We ran r2SCAN+U on monoclinic UCrF$_6$ (space group C2/m) and found that its volume magnetization μ$_{0M}$ is 0.47 T.
When monoclinic SnGa$_3$Ca$_2$ (space group Cm) is calculated with r2SCAN meta-GGA, the Ca 3d partial density of states at the Fermi level per eV per Ca atom is 0.35, the Ga 4s partial density of states at the Fermi level per eV per Ga atom is 0.072, the Ga 4p partial density of states at the Fermi level per eV per Ga atom is 0.26, the Sn 5s partial density of states at the Fermi level per eV per Sn atom is 0.049 and the Sn 5p partial density of states at the Fermi level per eV per Sn atom is 0.29.
When monoclinic AcHCl$_2$ (space group P2$_1$/m) is calculated with r2SCAN meta-GGA, the effective mass of holes at 7° to the c-axis is 0.71 m0, the b-axis hole mass m$_h$,b is 3.2 m0 and the hole eff. mass (7° from bc-plane normal) is 10 m0.
When AuNb3 (Pm-3n) is measured, the volume is 17.56 Å³/atom (diffraction). When tetragonal AuNb$_3$ (space group P4/mmm) is calculated with r2SCAN meta-GGA, the V/N is 18 A^3/atom.
When Mg4CuAu5 (space group P4/mmm) is calculated with r2SCAN meta-GGA, the Cu 3d partial density of states at the Fermi level per eV per Cu atom is 0.081 and the Au 5d partial density of states at the Fermi level per eV per Au atom is 0.048.
When tetragonal AmCu$_3$Ba$_2$O$_6$ (space group P4/mmm) is calculated with r2SCAN+U, the formation energy from the elements is -2.1 eV atom⁻¹.
When rhombohedral Be$_9$NbTa$_2$ (space group R$\bar{3}$m) is calculated with r2SCAN meta-GGA, the wavelength at the reflectance minimum is 460 nm and the reflectivity at the dip wavelength is 47 %.
When monoclinic GaLi$_5$Ge$_2$O$_8$ (space group P2$_1$) is calculated with r2SCAN shifted to the HSE06 gap, the n (λ = 589 nm, E at 23° to c) is 1.68, the refractive index along the b axis at 589 nm is 1.69 and the RI at 589 nm (vibration direction 23° from a) is 1.70.
When rhombohedral IrLa$_2$Sr (space group R$\bar{3}$m) is calculated with r2SCAN meta-GGA, the spectral extent of optical hyperbolicity is 0.00 eV and the average imaginary part of the interband relative permittivity (800–2500 nm) is 34.
When orthorhombic PtIrRuTa (space group Pmmm) is calculated with r2SCAN meta-GGA, the K$_0$ is 319 GPa.
We ran HSE06 hybrid DFT on Rb3Tl3PuBr8 (space group R-3m) and found that its calculated direct band gap is 1.10 eV.
When hexagonal CuEuSb (space group P6$_3$/mmc) is calculated with r2SCAN meta-GGA, the fractional change in magnetic moment per fractional change in volume is 0.02 and the modulus of hydrostatic compression is 52.7 GPa.
We ran r2SCAN+rVV10 on (C4H10N2)(C6H6O2) (space group P-1) and found that its elastic tensor component C$_{11}$ is 28.4 GPa, its elastic tensor component C$_{12}$ is 14.2 GPa, its elastic tensor component C$_{13}$ is 16.3 GPa, its elastic tensor component C$_{22}$ is 31.8 GPa, its elastic tensor component C$_{23}$ is 13.2 GPa and its elastic tensor component C$_{33}$ is 27.1 GPa.
When rhombohedral Ru$_4$Am$_3$BiO$_{14}$ (space group R$\bar{3}$m) is calculated with HSE06 hybrid DFT, the calculated direct band gap is 0.86 eV.
When monoclinic Al$_2$Eu$_3$P$_4$ (space group C2/c) is calculated with r2SCAN meta-GGA, the mean Bader charge on europium atoms is 1.39 e, the mean Bader charge on aluminum atoms is 2.12 e and the mean Bader charge on phosphorus atoms is -2.10 e.
We ran r2SCAN+rVV10 on rhombohedral ZnIrCa$_2$ (space group R3m) and found that its R at λ = 450 nm is 54 %, its R at λ = 550 nm is 51 %, its R at λ = 633 nm is 51 % and its R at λ = 650 nm is 51 %.